Calculated properties

[r²SCAN] ordered Ge₀.₃₁₂₅Si₀.₆₈₇₅ (#6): shortest distance from Ge to its first shell of neighbours = 2.384 Å, longest distance from Ge to its first shell of neighbours = 2.450 Å
[PBE+U] EuAl₂Te₄ (#125): net magnetic moment = 1.00 μB per atom
[LDA] Ni₇Al₂Ge₂ (#187) (remark: doubtful: it includes the strain energy of another functional's geometry): formation energy = -0.41 eV per atom
[PET-OMAD-S+D3(BJ) (machine-learned potential)] ordered Sc₀.₆Al₀.₄N (#166), (0001) plane strained biaxially by +2.4%: energy relative to the unstrained cell = 17.88 meV/atom, mean in-plane stress, positive in tension = 11.89 GPa
[CHGNet 0.3.0 (machine-learned potential)] L21 YbAu₂In, (111) plane strained biaxially by -0.75%: volume = 22.1 Å³ per atom [experimental value: unstrained YbAu2In (Fm-3m): volume = 20.18 Å³/atom (diffraction)]
[GGA-PBEsol] cubic spinel ZnIn₂O₄, +2% uniaxial deformation along [110]: theoretical smallest direct gap = 1.204 eV
[GGA-PBE] ordered Al₀.₅Ga₀.₅P (#156), (0001) plane strained biaxially by -1%: mean electron effective mass = 0.29 electron masses
[GFN1-xTB (tight binding)] ZrSe2 (Fm-3m): volume = 23.1 Å³ per atom